* zinc-blende indium phosphide in F-43m, +2% biaxial strain in the (110) plane: CHGNet 0.3.0 (machine-learned potential) (remark: without LO-TO splitting) top zone-centre optical mode 222 cm⁻¹; vs measured: unstrained InP (zinc blende, F-43m): highest zone-centre phonon = 302 cm⁻¹ (confocal micro-Raman)
* orthorhombic SrCaRh4Sn4 in Cmmm: DFT-PBEsol V/N 22 Å³/atom
* rhombohedral ordered HgSe0.8Te0.2 in R-3m: r2SCAN+rVV10 calculated bandgap 0.0 eV
* 2H-silver aluminate: AM05 V/N 11 Å³/atom; vs measured: volume = 11.09 Å³/atom (diffraction)